Calculated properties

In the lab, KP2Rh2 (I4/mmm) shows a volume of 19.59 Å³/atom (diffraction). At the SevenNet-0 (machine-learned potential) level, KP₂Rh₂ (I4/mmm) shows a volume of 20.8 Å³/atom.
In the lab, SrZnO2 (Pnma) shows a volume of 13.90 Å³/atom (diffraction). At the MS1 level, strontium zinc oxide (Cmcm) shows a volume of 14.1 Å³/atom.
At the r2SCAN+rVV10 level, MnNi₂S₆ (C2/m) shows a volume of 17.6 Å³/atom.
According to MS0, LiS₂Y (I4₁/amd) has a volume of 20.6 Å³/atom.
At the SevenNet-0 (machine-learned potential) level, Al₅Sc₂Zr (I4/mmm) shows a volume of 18.5 Å³/atom.
According to PET-OMat-S (machine-learned potential), Al₂Cu₂FeIn₂ (F222) has a volume of 16.4 Å³/atom.
At the PET-OMat-S (machine-learned potential) level, Pt₂Si₂Zr (P4/nmm) shows a volume of 16.3 Å³/atom.
According to DFT-PBEsol, Ba₃CoO₈SrTi (Amm2) has a volume of 14.1 Å³/atom.
According to DFT-r2SCAN, ordered ZnTe₀.₂₅S₀.₂₅Se₀.₅ (Pm) has a volume of 23.3 Å³/atom.
According to r2SCAN+rVV10, CuInSTe (Cc) has a volume of 25.0 Å³/atom.
At the DFT-PBEsol level, InGaB2As3Sb (P1) shows a volume of 20.0 Å³/atom.
At the DFT-r2SCAN level, Ru4FeAl5 (P4/mmm) (remark: doubtful) shows a volume of 13.2 Å³/atom.